First-principles data

In the lab, unstrained InP (zincblende, F-43m) shows a band gap of 1.42 eV. ZB InP (-1.2% equibiaxial strain in (001)) was studied in GW (G₀W₀@LDA), where its calculated band gap equals 1.26 eV.
A sheet of HfZrS2Se2 (-0.75% biaxial strain in its plane) was studied in PBE0@PBE, where its calculated band gap equals 2.14 eV.
MoSeTe (space group P-6m2) (-2.25% equibiaxial strain in (0001)) was studied in HSE06@PBE, where its calculated band gap equals 0.75 eV.
AlInMgO4 (space group R3m) (-1.2% [0001] uniaxial strain) was studied in LDA, where its calculated band gap equals 2.61 eV.
Within PBE, ordered Ta1.5Nb0.5O5 (space group Amm2) (-3.6% equibiaxial strain in (001)) is found to have a calculated band gap of 3.05 eV.
Within HSE06@PBE, ZrGe2SiO8 (space group Cmmm) (-0.8% biaxial strain in the (001) plane) is found to have a calculated band gap of 4.09 eV.
LaYAl2S6 (space group R32) was studied in PBEsol, where its calculated band gap equals 1.34 eV.
Mg2ZnO3 (space group Immm) (+3% biaxial strain in the (001) plane) was studied in PBE0@PBE, where its calculated band gap equals 5.17 eV.
Within GW (G₀W₀@PBE), ordered Si0.75Sn0.25 (space group P-4m2) (-1.6% equibiaxial strain in (001)) is found to have a calculated band gap of 0.43 eV.
In the lab, unstrained O3RuSr (Pnma) shows a band gap of 0 eV (a metal, no gap). O3RuSr (space group Pnma) (-3% [001] uniaxial strain) was studied in PBEsol, where its calculated band gap equals 0.00 eV.
Within r2SCAN, ordered TiSi0.5Ge0.5 (space group P-6m2) (-0.8% equibiaxial strain in (0001)) is found to have a calculated band gap of 0.00 eV.
GeO6SiZr (space group P2) was studied in LDA, where its calculated band gap equals 4.23 eV.